First-principles data

With r2SCAN0, we obtain for the (11-20) surface of Pb4S2SeTe (R3m) (6.6 Å film) a calculated lowest direct band-gap energy E_dir of 2.079 eV.

Measurements on MgGeN2 (Pna21) find a band gap of 4.28 eV (film, optical transmittance). Calculations on the magnesium germanium nitride(112̄0) surface (No. 156) (slab thickness = 4.9 Å) with PBE yield a calculated lowest direct band-gap energy E_dir of 0.802 eV.

Calculations on the ordered AlP₀.₂₅As₀.₅Sb₀.₂₅(0 1 0) surface (No. 8) (slab thickness = 10.2 Å) with HSE06 yield a calculated lowest direct band-gap energy E_dir of 1.518 eV.

When bulk Ga2O3 (α (corundum), R-3c) is measured, the smallest direct gap is 5.3 eV. Calculations on the alpha-gallium sesquioxide(0001) surface (No. 167) (slab thickness = 9.1 Å) with HSE06@PBE yield a calculated lowest direct band-gap energy E_dir of 4.326 eV.